1. Mn2CrO4 [Fd-3m]: DFT-r2SCAN density 4.89 g/cm³, energy above competing phases 222 meV/atom, cohesive energy 5.04 eV/atom, states at Fermi level 0.01 per eV per atom
2. BaHf$_{2}$O$_{6}$Sr [Pmma, No. 51]: DFT-r2SCAN formation energy -3.64 eV/atom
3. Al$_{3}$Ba$_{2}$Mg$_{14}$ [R$\bar{3}$m, No. 166]: DFT-PBEsol net magnetic moment 0.00 μB/atom
4. FeGa2 [I-42d], double counting: following, kelvin: 600: PBEsol+DMFT at 600 K, paramagnetic paramagnet's gap by DMFT 0.0 eV, mass enhancement by DMFT 1.7, electronic heat capacity coefficient γ by DMFT, per formula unit 0.50 mJ/(mol K²), paramagnet's largest lasting local moment along one axis by DMFT 0.3 μB, largest instantaneous local moment along one axis by DMFT 1.82 μB
5. Mo2FeB2 [Immm]: DFT-r2SCAN bulk modulus 286 GPa
6. Co$_{2}$CsO$_{4}$ [I$\bar{4}$, No. 82], double counting: fixed, kelvin: 600: PBEsol+DMFT at 600 K with a fixed double counting, paramagnetic mass enhancement by DMFT 2.9, electronic heat capacity coefficient γ by DMFT, per formula unit 70.3 mJ/(mol K²), paramagnet's largest lasting local moment along one axis by DMFT 1.8 μB, largest instantaneous local moment along one axis by DMFT 2.32 μB
7. Hf2SnN MAX phase [P63/mmc]: DFT-r2SCAN density 12.24 g/cm³, energy above competing phases 65 meV/atom, cohesive energy 6.28 eV/atom, states at Fermi level 0.37 per eV per atom
8. BaCaHf$_{2}$O$_{6}$ [Pmc2$_{1}$, No. 26]: DFT-HSE06 theoretical least direct gap 5.70 eV
9. Lu$_{2}$Se$_{3}$ [Pnma, No. 62]: DFT-r2SCAN density 8.36 g/cm³, energy above competing phases 87 meV/atom, cohesive energy 5.26 eV/atom
10. NpTe$_{2}$ [Immm, No. 71]: DFT-r2SCAN largest atomic moment 3.93 μB, magnetisation 0.00 T, size of the spin polarisation at Fermi level 0.0 %
11. K$_{2}$P$_{2}$S$_{6}$ [Immm, No. 71], gap: HSE06, wavelength: 589, thickness: 500: r²SCAN+rVV10 with independent particles and HSE06's gap, where absorption reaches 1 per μm photon energy at which absorption reaches 1 per μm 2.91 eV
12. Mn$_{2}$N$_{4}$Sr$_{3}$ [C2, No. 5]: r²SCAN+rVV10 density 5.20 g/cm³, cohesive energy 4.36 eV/atom, states at Fermi level 0.088 per eV per atom
13. B$_{5}$BeMg$_{3}$ [P$\bar{6}$2m, No. 189]: DFT-PBE shear modulus 94 GPa, Young's modulus 225 GPa
14. AcNbO4 [Cmc21]: DFT-HSE06 volume 14.1 Å³/atom
15. Cs$_{2}$F$_{6}$GaNa [P$\bar{3}$m1, No. 164]: DFT-r2SCAN net magnetic moment 0.00 μB/atom
16. AlCsO$_{8}$S$_{2}$ [P$\bar{3}$m1, No. 164]: DFT-r2SCAN formation energy -2.03 eV/atom
17. B$_{2}$Ba$_{2}$CdO$_{6}$ [R$\bar{3}$m, No. 166]: DFT-HSE06 theoretical band gap 4.96 eV
18. LiO$_{4}$ScZr [P2/c, No. 13]: the RPA on formation and cohesion (on PBEsol's orbitals) (remark: from hcp Zr) formation energy by the RPA -3.38 eV per atom
19. AuInSe2 [I-42d]: DFT-HSE06 theoretical band gap 0.00 eV
20. BeFeSi [Fdd2, No. 43]: DFT-HSE06 theoretical least direct gap 1.63 eV
21. NO$_{3}$Tl [R3m, No. 160]: DFT-HSE06 volume 18.7 Å³/atom; vs experiment: NO3Tl (Pnma): volume = 15.61 Å³/atom (300 K, diffraction)
22. Al$_{2}$Os$_{3}$ [I4/mmm, No. 139]: DFT-r2SCAN density 15.28 g/cm³, energy above competing phases 65 meV/atom, cohesive energy 6.62 eV/atom, states at Fermi level 0.58 per eV per atom
23. CrO$_{4}$V [I4$_{1}$md, No. 109]: r²SCAN+U formation energy -2.32 eV/atom
24. C$_{2}$CaNi [Cc, No. 9]: DFT-r2SCAN density 4.09 g/cm³, energy above competing phases -74 meV/atom, cohesive energy 5.76 eV/atom